Simulation summary

1. ZnHf2N in Cmcm: DFT (r2SCAN) magnetization M 0.00 μB/atom
2. Er5Tl3 in I4/mcm, (111) surface: r²SCAN+rVV10 surface energy σ 1.39 J/m²
3. WTa11Si24 in C2, (0 1 0) slab: DFT (r2SCAN) surface energy σ 2.42 J/m²
4. Mo3Si4 in I4/mmm, dilute Bi solute: DFT (r2SCAN) solution energy of Bi relative to its pure element 3.18 eV, Bi dissolution enthalpy under solute-saturated conditions 3.18 eV, ΔV per Bi atom 12.9 Å^3
5. CrBaTeO6 in C2: r²SCAN+U ρ_calc 5.16 g cm⁻³, decomposition energy (negative if stable) 19 meV/atom
6. AlPd2Sr in Pnma: DFT (r2SCAN) shear modulus μ 27 GPa, tensile modulus 73 GPa
7. ZnS2O6F2 in R-3: the study of doping limits (r²SCAN+rVV10, against HSE06's band edges) VBM-referenced Fermi energy at the hole-doping limit 0.95 eV
8. CuC3H6S3I in P-1: hybrid DFT (HSE06) theoretical E_g 2.14 eV
9. Zn2GeAs4 in Pnma: DFT (r2SCAN) shear modulus μ 33 GPa, tensile modulus 84 GPa
10. thortveitite-type cadmium pyrovanadate: an optimally tuned hybrid with spin-orbit coupling theoretical E_g 4.42 eV
11. AgCdInS3 in Cm: r²SCAN+rVV10 bulk modulus B_0 62 GPa
12. LuNiRu in Imma: DFT (r2SCAN) magnetization M 0.00 μB/atom
13. chalcopyrite silver indium sulfide in I-42d: DD-r²SCANH with spin-orbit coupling theoretical E_g 1.74 eV [experiment: band gap 1.87 eV (chalcopyrite, 300 K)]
14. HfScGe4 in Amm2, face: (1 0 0), rich: Ge: DFT (r2SCAN) E_surf of the energetically preferred (100) termination in the Ge-rich limit 1.17 J/m², work function of the most stable (100) termination in the Ge-rich limit 4.16 eV
15. Pt9Sc2Sb in P4/mmm, (1 1 2) slab: r²SCAN+rVV10 workfunction 4.91 eV
16. InZnAsTe in R3m: the study of doping limits (r²SCAN, against HSE06's band edges) n-type doping limit (E_CBM − E_F) -0.271 eV
17. Cd2HgTe2Se in Cm: r²SCAN+rVV10 ΔH_f -0.45 eV/atom
18. Ba2YAlTe5 in Cmc21: r²SCAN+rVV10 ΔH_f -1.60 eV/atom
19. MgGd3O in Pm-3m: DFT (r2SCAN) shear modulus μ 40 GPa, tensile modulus 100 GPa
20. 2H-niobium disulfide, no spin: DFT (r2SCAN) ΔH_f -1.20 eV/atom [experiment: NbS2 (phase not stated): formation enthalpy -1.23 eV/atom (298.15 K)]
21. PdN6O14 in P2_1/c, (1 0 -1) slab: r²SCAN+rVV10 surface energy σ 0.21 J/m²
22. 1T-NbTe2 in P-3m1: rev-vdW-DF2 ρ_calc 7.27 g cm⁻³, decomposition energy (negative if stable) 41 meV/atom, density of states at the Fermi level 0.73 per eV per atom [experiment: NbTe2 (hexagonal): density 7.6 g/cm³ (298 K)]
23. Hg3Tl2Se4 in C2/c: r²SCAN+rVV10 V/N 27.9 Å³ per atom [experiment: volume 27.26 Å³/atom (293 K, diffraction)]
24. inverse spinel magnesium orthostannate in Imma, (1 1 0) slab: DFT (r2SCAN) ionization potential 6.02 eV